In experiments on PtS2 (P-3m1), the volume is 18.26 Å³/atom (diffraction). Within GFN1-xTB (tight binding), PtS₂ (platinum disulfide) [P-3m1] is found to have a volume per atom of 16.2 Å³/atom.
Within PET-OMAD-S (machine-learned potential), TiPtSiGe [Pmc2₁] (+4.5% biaxial (001) strain at constant perpendicular cell length) (remark: doubtful: it relaxed to a cell whose proportions differ from the given one's by over 8%) is found to have an elastic strain energy of 55.28 meV/atom and a half-trace of the in-plane stress tensor (compression negative) of 11.34 GPa.
Within MACE-MPA-0 (machine-learned potential), CoNi2Ru [Cmmm] is found to have a volume per atom of 11.9 Å³/atom.
α-manganese telluride [P6₃/mmc] ((0001) biaxial strain, ε = +0.8%) was studied in WC (remark: doubtful), where its density of electronic states g(E) within roughly 0.2 eV on either side of the Fermi level equals 0.154 states/eV per atom.